Simulation summary

Task: estimate the GFN1-xTB (tight binding) result for AlB3P4 [P-43m] (under uniaxial strain of +1% in the [111] direction).
Answer: volume 14.4 Å³ per atom

Task: estimate the HSE06+D3(BJ)-ATM result for AlGaCu2O4 [P-3m1].
Answer: calculated band gap 2.84 eV
Experiment gives CuAl0.5Ga0.5O2 (alloy, R-3m) a band gap of 2.84 eV (optical absorption).